Cs2Na2STe [P4mm]; HSE06; calculated E_gap 2.92 eV
Sr₂GeO₄ [I4/mmm], (001) in-plane biaxial strain of +1.5%; HSE06; calculated E_gap 4.39 eV
TiPt₂Cu [I4/mmm]; LDA (VWN); average DOS within approximately ±0.2 eV of the Fermi level 0.439 states/eV per atom; average Fermi velocity 4.862 10⁵ m/s
ordered In₀.₆Ga₀.₂Al₀.₂N [R3m]; PBEsol0+SOC; calculated lowest direct bandgap 1.871 eV
ordered Sn₀.₁₂₅Si₀.₈₇₅ [Cm], (001) in-plane biaxial strain of +0.8%; HSE06; calculated lowest direct bandgap 1.067 eV; strain energy per atom 1.562 meV/atom; average in-plane stress (σxx + σyy)/2 (tensile > 0) 1.430 GPa
Sr2ScNbO6 [C2/m]; PBEsol; electron effective mass m* 0.71 mₑ
TiMoRu₆ [P4/mmm]; vdW-DF-cx; average DOS within approximately ±0.2 eV of the Fermi level 1.162 states/eV per atom
TmBi₂Se₄Br [P4/mmm]; PBEsol; average volume per atom 28.3 Å³ per atom
Ta3AsP2 [P-6m2]; mBEEF; average volume per atom 15.8 Å³ per atom
Au6CdAg [Cmmm]; HSE06; calculated E_gap 0.00 eV
TiMoS₂Te₂ [P3m1]; rVV10; stiffness matrix element C33 47.22 GPa; stiffness matrix element C44 7.91 GPa; Poisson's ratio νH in the Hill approximation 0.301
ordered CuBS₁.₅Se₀.₅ [C2]; PBEsol; average volume per atom 14.4 Å³ per atom
MnRuPdAl [F-43m], on the lattice of MnRuNiAl; mBEEF; average DOS within approximately ±0.2 eV of the Fermi level 0.491 states/eV per atom; average Fermi velocity 2.485 10⁵ m/s; DOS spin polarization near EF 83.01 %; max. atomic spin moment ms 3.656 μB
D022 VPt3 [I4/mmm], +1.5% uniaxial strain along [110], other dimensions held; WC; total magnetic moment per atom 0.14 Bohr magnetons per atom [expt.: unstrained VPt3 (I4/mmm): saturation moment per atom = 0.025 μB (4.2 K, high-field magnetization to 150 kOe)]
Ni₄Au [R-3m]; PBEsol+SOC; average DOS within approximately ±0.2 eV of the Fermi level 1.587 states/eV per atom; max. atomic spin moment ms 0.656 μB; maximum magnitude of the site-projected orbital moment 0.060 μB
AlAs, under 1.5 GPa pressure; PBEsol; average volume per atom 22.5 Å³ per atom [expt.: AlAs (F-43m) at ambient pressure: volume = 22.67 Å³/atom (diffraction)]
Au₃AgBi₂ [I4/mmm]; PBEsol; enthalpy of formation 0.13 eV/atom
CrPb₂ [P6₂22]; PBEsol (remark: not the ground state; without LO-TO splitting); highest optical phonon frequency at Γ 107 cm⁻¹
Co₃Ag₂Ni₃ [P3m1]; HSE12s (remark: doubtful: the cell isn't fully relaxed); average volume per atom 14.4 Å³ per atom
TaAl₄ [I4/m]; r2SCAN; ρλ product along [001] 20.86 10⁻¹⁶ Ω m²
Ca₂CuO₃ [Immm]; r2SCAN; wavenumber of the lowest-lying optical phonon at the Brillouin zone centre (negative if imaginary) 165.3 cm⁻¹
CsSrBiBr₆ [P312]; r2SCAN+D3(BJ); calculated lowest direct bandgap 4.028 eV
Cu₂SnTe₃ [Imm2], under 4.5 GPa pressure; MN15-L; average DOS within approximately ±0.2 eV of the Fermi level 0.046 states/eV per atom
BeCd₂Te₃ [P3m1], (0001) in-plane biaxial strain of -1.2%; r2SCAN; wavenumber of the lowest-lying optical phonon at the Brillouin zone centre (negative if imaginary) 20.31 cm⁻¹; mean electronic dielectric constant ε∞ 7.376; isotropically averaged refractive index n(λ → ∞) 2.716
Cs2NaInCl4 [P2/m]; HSE06; calculated E_gap 3.71 eV
PbHgS₂ [P3m1]; SevenNet-0 (machine-learned potential) (remark: without LO-TO splitting); highest optical phonon frequency at Γ 248 cm⁻¹
CaMgSe₂ [P4/mmm]; vdW-DF-cx; electron effective mass m* 0.28 mₑ
RbIn₄ [I4/mmm]; r2SCAN+SOC; average DOS within approximately ±0.2 eV of the Fermi level 0.304 states/eV per atom
Mg2Zn2SeTe3 [P-4m2]; r2SCAN0; calculated E_gap 3.56 eV
TaNi₅Al₄ [P4/mmm]; r2SCAN; average DOS within approximately ±0.2 eV of the Fermi level 0.541 states/eV per atom
ScAuC₂ [Amm2]; HSE06; wavenumber of the lowest-lying optical phonon at the Brillouin zone centre (negative if imaginary) 72.60 cm⁻¹
Au, (111) in-plane biaxial strain of +1.5%; PBEsol; resistivity ρ at 300 K 2.5 uOhm cm [expt.: unstrained Au (Fm-3m): resistivity = 2.35 μΩ cm (DC)]